Calculated properties

formula & symmetry & case & method & remark & result & measured \\
\hline
CoNi2Ga3 & P4/mmm & at 2 GPa & AM05 & - & volume 12 Å³/atom & - \\
Mg$_2$Pb$_2$SnS$_5$ & R3m & ε_[0001] = -1.2%, uniaxial & r2SCAN meta-GGA & without LO-TO splitting & top optical phonon 324 cm-1 & - \\
Zr$_3$ScCd$_4$ & I4mm & - & HSE06 hybrid DFT & - & density of states within about 0.2 eV of the Fermi level 0.401 states/eV per atom; shear modulus (Hill average) 43.07 GPa; Young's modulus (Hill average) 109.4 GPa; elastic constant C11 114.5 GPa; elastic constant C12 52.28 GPa; elastic constant C13 68.55 GPa & - \\
MoWAu$_{10}$ & C2/m & - & EAM (force field) & - & shear modulus (Hill average) 27.22 GPa; Young's modulus (Hill average) 77.22 GPa; highest zone-centre vibration of the computed cell 144.3 cm⁻¹; energy of mixing from WAu5 and MoAu5 in the Cmmm structure -1.481 meV/atom; Poisson's ratio (Hill average) 0.419; longitudinal speed of sound in a polycrystal 3.281 km/s & - \\
TaNb$_3$V$_4$Al$_4$ & Pmm2 & +0.5% isotropic strain within the (001) plane & WC & - & density of states within about 0.4 eV of the Fermi level 0.898 states/eV per atom & - \\
K$_4$SiGeAs$_4$ & I222 & - & ωB97X & - & calculated band gap 5.8 eV & - \\
Ti$_4$GaIn & P-6m2 & - & HSE06 hybrid DFT & - & lowest optical phonon at the zone centre (negative if imaginary) 87.96 cm⁻¹ & - \\
L12 Fe$_3$Ga & Pm-3m & -1% isotropic strain within the (001) plane & PBEsol+DMFT & - & largest lasting moment of a d shell in the paramagnet 1.815 μB; largest instantaneous moment of a d shell 2.340 μB & - \\
CsRbSn2O3 & C2 & - & DFT (PBEsol) & - & transverse speed of sound in a polycrystal 1.606 km/s; elastic Debye temperature 183.8 K & - \\
ScInAl$_2$N$_4$ & C2/m & P = 6 GPa & LAK & - & calculated smallest direct gap 2.709 eV & - \\
MgCd$_2$Te$_3$ & Cmc2$_1$ & ε_[001] = -2.25%, uniaxial & r2SCAN+D3(BJ) & - & volume 34 Å³/atom & - \\
In2TeN & P4/mmm & - & RPA@r2SCAN & doubtful: the cell and its end members may not have kept one structure & energy of mixing from InTe and InN in the Fm-3m structure 828.2 meV/atom & - \\
BaSr$_2$S$_3$ & Immm & - & N12 & - & volume 28 Å³/atom & - \\
Hf2SnSb3 & P-4m2 & +0.75% biaxial strain in the (100) plane & PET-OMAD-S (machine-learned potential) & - & lowest optical phonon at the zone centre (negative if imaginary) 65.50 cm⁻¹ & - \\
strontium hexafluorozirconate & Fm-3m & - & r2SCAN+SOC & doubtful & hole mass (harmonic mean over directions) 6.187 m_e & - \\
In$_2$AlSb$_3$ & Cm & - & r2SCAN+SOC & doubtful: it includes the strain energy of another functional's geometry & energy of formation -0.2 eV/atom & - \\
LiScRhSb & F-43m & - & DFT (PBEsol) & - & elastic constant C44 86.03 GPa; Poisson's ratio (Hill average) 0.279; longitudinal speed of sound in a polycrystal 5.324 km/s; transverse speed of sound in a polycrystal 2.949 km/s; elastic Debye temperature 387.5 K & - \\
MgCdSc8Zr2 & I4/mmm & +0.8% biaxial strain in the (110) plane & r2SCAN meta-GGA & - & lowest optical phonon at the zone centre (negative if imaginary) 70.71 cm⁻¹ & - \\
AgLa2Zn3Al4 & P-4m2 & - & r2SCAN meta-GGA & - & phonon-limited resistivity at 300 K 18 μΩ cm & - \\
Mg$_2$Bi$_2$O$_7$ & C2/m & in the Mg$_2$V$_2$O$_7$ lattice & SCAN+rVV10 & - & calculated band gap 0.9 eV & - \\
Sr$_2$OsO$_6$ & P-3 & - & SevenNet-l3i5+D3(BJ) (machine-learned potential) & - & energy of formation -1.9 eV/atom & - \\
TaMo$_3$CN & Imm2 & - & r2SCAN meta-GGA & - & density of states within about 0.2 eV of the Fermi level 0.373 states/eV per atom; Drude plasma energy (mean over directions) 3.624 eV; resistivity times mean free path, ρλ (mean over directions) 17.32 10⁻¹⁶ Ω m² & - \\
Sn$_3$PtS$_6$Se$_2$ & P3m1 & under uniaxial strain of +2.4% in the [11-20] direction, other dimensions fixed & rVV10 & - & lowest optical phonon at the zone centre (negative if imaginary) 14.61 cm⁻¹ & - \\
SrPdBi$_2$O$_6$ & R3 & - & SevenNet-l3i5 (machine-learned potential) & - & energy of formation -1.3 eV/atom & - \\
Y$_4$LiZn & P4/mmm & - & DFT (PBEsol) & - & elastic constant C33 61.81 GPa; elastic constant C44 37.58 GPa; Poisson's ratio (Hill average) 0.245; longitudinal speed of sound in a polycrystal 4.155 km/s; transverse speed of sound in a polycrystal 2.416 km/s; elastic Debye temperature 269.9 K & - \\
Ru$_2$CuAl$_9$ & P-3m1 & - & r2SCAN+SOC & - & density of states within about 0.4 eV of the Fermi level 0.318 states/eV per atom & - \\
Mg$_2$Mn$_5$STe$_6$ & R3m & - & PET-OMat-S (machine-learned potential) & not the ground state & bulk modulus 38 GPa & - \\
bismuth niobate & Cmc2$_1$ & +1% isotropic strain within the (001) plane & HSE06 hybrid DFT & - & calculated smallest direct gap 3.915 eV & unstrained BiNbO4 (P-1): band gap 3.36 eV (powder, diffuse reflectance) \\
RbCdGaBr$_6$ & P312 & - & PET-OMAD-S (machine-learned potential) & - & shear modulus (Hill average) 6.19 GPa; Young's modulus (Hill average) 16.40 GPa; elastic constant C11 30.62 GPa; elastic constant C12 16.90 GPa; elastic constant C13 7.10 GPa; elastic constant C33 22.64 GPa & - \\
Pd4Zn2AgSn & P4/mmm & - & HSE06 hybrid DFT & - & energy of formation -0.6 eV/atom & - \\
BaAuIn$_2$Ge & I4mm & - & HSE06 hybrid DFT & - & calculated band gap 0.0 eV & - \\
BaPbTe$_2$ & R-3m & - & PET-MAD-S 1.6 (machine-learned potential) & - & elastic constant C44 30.98 GPa; Poisson's ratio (Hill average) 0.260; longitudinal speed of sound in a polycrystal 3.097 km/s; transverse speed of sound in a polycrystal 1.764 km/s; elastic Debye temperature 172.2 K & - \\